With DFT-r2SCAN, we obtain for AlHg₂CuSe₄ (space group Cm, #8) a mass per unit volume of 6.601 g/cm³, an average nearest-neighbor distance of 2.459 Å, a cell length a of 15.44 Å, a lattice parameter b of 4.112 Å, a unit-cell parameter c of 7.143 Å and a β angle of the conventional unit cell of 116.4 degrees.
With DFT-r2SCAN, we obtain for Cu₄NbMg (space group F-43m, #216) a mass per unit volume of 7.519 g/cm³, an average nearest-neighbor distance of 2.578 Å, a cell length a of 6.897 Å and a ⟨d⟩ from the Nb site to its 16 NNs of 2.891 Å.
With DFT-PBEsol, we obtain for SnZn₂Ni₄Fe (space group P4/mmm, #123) (remark: not the ground state) a mass per unit volume of 9.118 g/cm³, an average nearest-neighbor distance of 2.486 Å, a cell length a of 3.993 Å and a ⟨d⟩ from the Ni site to its 14 NNs of 2.690 Å.
With DFT-r2SCAN, we obtain for Ca2Pb2SbPAs2 (space group P1) a mass per unit volume of 5.274 g/cm³, an average nearest-neighbor distance of 2.761 Å, a cell length a of 6.981 Å, a lattice parameter b of 7.214 Å, a unit-cell parameter c of 9.968 Å and a ⟨d⟩ from the Ca site to its 4 NNs of 3.010 Å.
With DFT-r2SCAN, we obtain for Pt₅Pd₃Fe (space group Imm2, #44) (AFM, alternating (001) planes) a mass per unit volume of 16.78 g/cm³ and an average nearest-neighbor distance of 2.713 Å.
Calculations on C₉H₆FNO₃Se (space group P-1, #2) with HSE06+D3 yield a mass per unit volume of 1.948 g/cm³, an average nearest-neighbor distance of 1.246 Å, a unit-cell parameter c of 11.59 Å and a ⟨d⟩ from the Se site to its 4 NNs of 1.701 Å.
Calculations on SnRh (space group R-3m, #166) with DFT-r2SCAN yield a mass per unit volume of 10.29 g/cm³, an average nearest-neighbor distance of 2.723 Å, a cell length a of 3.223 Å, a unit-cell parameter c of 11.93 Å and a shortest distance between rhodium and a neighbouring atom of 2.723 Å.
With DFT-r2SCAN, we obtain for W₄TaNbCN₅ (space group Pm, #6) a mass per unit volume of 14.50 g/cm³, an average nearest-neighbor distance of 2.184 Å, a cell length a of 5.021 Å, a lattice parameter b of 2.904 Å, a unit-cell parameter c of 8.573 Å and a β angle of the conventional unit cell of 90.08 degrees.
Calculations on C2H4Se2 (space group Pna21) with rVV10 yield a mass per unit volume of 2.582 g/cm³, an average nearest-neighbor distance of 1.342 Å, a cell length a of 12.79 Å, a lattice parameter b of 4.037 Å, a unit-cell parameter c of 9.269 Å and an average distance from the Se site to its first coordination shell of 1.661 Å.
With DFT-PBEsol, we obtain for PtPdTa₂Ge₂ (space group Pmc2₁, #26) a mass per unit volume of 14.36 g/cm³, an average nearest-neighbor distance of 2.514 Å, a cell length a of 3.838 Å, a lattice parameter b of 7.554 Å, a unit-cell parameter c of 6.450 Å and a ⟨d⟩ from the Ta site to its 15 NNs of 3.001 Å.
With DFT-r2SCAN, we obtain for Ga5N2PSb2 (space group R3m) a mass per unit volume of 5.510 g/cm³, an average nearest-neighbor distance of 2.199 Å, a cell length a of 3.777 Å, a unit-cell parameter c of 47.64 Å and a ⟨d⟩ from the Sb site to its 4 NNs of 2.567 Å.
With DFT-r2SCAN, we obtain for WNbGe (space group P4/nmm, #129) a mass per unit volume of 11.71 g/cm³, an average nearest-neighbor distance of 2.659 Å, a cell length a of 3.745 Å, a unit-cell parameter c of 7.062 Å and a ⟨d⟩ from the Nb site to its 5 NNs of 2.681 Å.
Calculations on CuSmGe (space group Cmcm, #63) with DFT-PBEsol yield a mass per unit volume of 7.913 g/cm³, an average nearest-neighbor distance of 2.659 Å, a cell length a of 4.205 Å, a lattice parameter b of 7.305 Å, a unit-cell parameter c of 7.830 Å and a ⟨d⟩ from the Cu site to its 3 NNs of 2.431 Å.
Calculations on NpN (space group P6₃mc, #186) with DFT-PBEsol yield a mass per unit volume of 11.88 g/cm³, an average nearest-neighbor distance of 2.244 Å, a cell length a of 3.698 Å, a unit-cell parameter c of 5.925 Å and a shortest distance between neptunium and a neighbouring atom of 2.244 Å. In the lab, NpN (cubic, Fm-3m) shows a density of 14.19 g/cm³.
With DFT-r2SCAN, we obtain for V₃CrC₂N₂ (space group P-6m2, #187) a mass per unit volume of 6.014 g/cm³, an average nearest-neighbor distance of 2.065 Å, a cell length a of 2.802 Å, a unit-cell parameter c of 10.43 Å and a ⟨d⟩ from the V site to its 6 NNs of 2.087 Å.
Calculations on Ta2ZrTiSi4 (space group Pm) with DFT-r2SCAN yield a mass per unit volume of 8.164 g/cm³, an average nearest-neighbor distance of 2.512 Å, a cell length a of 5.069 Å, a lattice parameter b of 3.738 Å, a unit-cell parameter c of 6.584 Å and a β angle of the conventional unit cell of 90.72 degrees.
Calculations on Lu2NO (space group Fd-3m) with DFT-r2SCAN yield a mass per unit volume of 12.08 g/cm³, an average nearest-neighbor distance of 2.339 Å and a cell length a of 9.419 Å.
Calculations on V₂Si (space group I4/mmm, #139) with DFT-r2SCAN yield a mass per unit volume of 5.579 g/cm³, an average nearest-neighbor distance of 2.565 Å, a cell length a of 3.123 Å, a unit-cell parameter c of 7.933 Å and a ⟨d⟩ from the Si site to its 10 NNs of 2.592 Å. In experiments on V2Si (phase not stated), the density is 5.48 g/cm³ (288 to 298 K).
With DFT-HSE06, we obtain for Rb2SiH6 (space group Fm-3m) a mass per unit volume of 2.518 g/cm³, an average nearest-neighbor distance of 1.896 Å, a cell length a of 8.148 Å and a ⟨d⟩ from the Rb site to its 12 NNs of 2.913 Å. Experimentally, it has a = 8.157 Å (powder X-ray diffraction).
Calculations on Bi₂CoBa (space group Cmcm, #63) with DFT-PBEsol yield a mass per unit volume of 9.258 g/cm³, an average nearest-neighbor distance of 2.827 Å, a cell length a of 4.871 Å, a lattice parameter b of 18.44 Å, a unit-cell parameter c of 4.906 Å and a ⟨d⟩ from the Co site to its 5 NNs of 2.642 Å.
With DFT-r2SCAN, we obtain for RuY₂LiO₆ (space group P2₁/c, #14) a mass per unit volume of 5.632 g/cm³, an average nearest-neighbor distance of 2.019 Å, a cell length a of 5.262 Å, a lattice parameter b of 5.679 Å, a unit-cell parameter c of 9.121 Å and a β angle of the conventional unit cell of 124.3 degrees.
With DFT-r2SCAN, we obtain for Al₄Cu₂Ti (space group R-3m, #166) a mass per unit volume of 4.502 g/cm³, an average nearest-neighbor distance of 2.505 Å, a cell length a of 4.154 Å, a unit-cell parameter c of 20.95 Å and a ⟨d⟩ from the Cu site to its 11 NNs of 2.681 Å.
With DFT-PBEsol, we obtain for Zn₂Mg₃Te₅ (space group Cm, #8) a mass per unit volume of 4.489 g/cm³, an average nearest-neighbor distance of 2.678 Å, a cell length a of 14.79 Å, a lattice parameter b of 4.427 Å, a unit-cell parameter c of 10.91 Å and a β angle of the conventional unit cell of 119.4 degrees.
With r²SCAN+D3(BJ), we obtain for wurtzite HgS (space group P63mc) a mass per unit volume of 7.491 g/cm³, an average nearest-neighbor distance of 2.556 Å, a cell length a of 4.178 Å, a unit-cell parameter c of 6.822 Å and a shortest distance between mercury and a neighbouring atom of 2.556 Å. Measurements on HgS (cinnabar, P3121) find a density of 8.2 g/cm³ (calculated from cell data, X-ray cell).
With DFT-r2SCAN, we obtain for Be₄ZnS₂Se₃ (space group I-4m2, #119) a mass per unit volume of 3.908 g/cm³, an average nearest-neighbor distance of 2.207 Å, a cell length a of 3.637 Å, a unit-cell parameter c of 25.86 Å and a ⟨d⟩ from the Be site to its 4 NNs of 2.212 Å.
With DFT-r2SCAN, we obtain for CdAl2C (space group P63/mmc) a mass per unit volume of 5.139 g/cm³, an average nearest-neighbor distance of 2.304 Å, a cell length a of 3.082 Å, a unit-cell parameter c of 14.01 Å and a ⟨d⟩ from the Cd site to its 12 NNs of 3.064 Å.
Calculations on AlGaInN₃ (space group I4mm, #107) with DFT-r2SCAN yield a mass per unit volume of 6.437 g/cm³, an average nearest-neighbor distance of 1.999 Å, a cell length a of 2.942 Å, a unit-cell parameter c of 15.12 Å and a ⟨d⟩ from the N site to its 5 NNs of 2.118 Å.
With DFT-r2SCAN, we obtain for Co6Sn5Al (space group Cmmm) a mass per unit volume of 9.213 g/cm³, an average nearest-neighbor distance of 2.633 Å, a cell length a of 4.338 Å, a lattice parameter b of 13.12 Å, a unit-cell parameter c of 6.169 Å and a ⟨d⟩ from the Sn site to its 8 NNs of 2.676 Å.
With DFT-r2SCAN, we obtain for PbHgCu₂S₃Se (space group Cm, #8) a mass per unit volume of 6.404 g/cm³, an average nearest-neighbor distance of 2.382 Å, a cell length a of 8.036 Å, a lattice parameter b of 8.074 Å, a unit-cell parameter c of 6.950 Å and a β angle of the conventional unit cell of 125.3 degrees.
Calculations on Au₂BaSi (space group P6₃/mmc, #194) with DFT-r2SCAN yield a mass per unit volume of 9.402 g/cm³, an average nearest-neighbor distance of 2.837 Å, a cell length a of 4.446 Å, a unit-cell parameter c of 11.54 Å and a ⟨d⟩ from the Au site to its 6 NNs of 2.757 Å.
With r²SCAN+rVV10, we obtain for GeH₄ (space group C2/c, #15) a mass per unit volume of 2.132 g/cm³, an average nearest-neighbor distance of 1.294 Å, a unit-cell parameter c of 4.675 Å, a β angle of the conventional unit cell of 97.02 degrees and a shortest distance between germanium and a neighbouring atom of 1.660 Å.
Calculations on MnMoCrV (space group P4₂/mmc, #131) with DFT-PBEsol yield a mass per unit volume of 8.470 g/cm³, an average nearest-neighbor distance of 2.528 Å, a cell length a of 4.130 Å, a unit-cell parameter c of 5.836 Å and a ⟨d⟩ from the Cr site to its 8 NNs of 2.528 Å.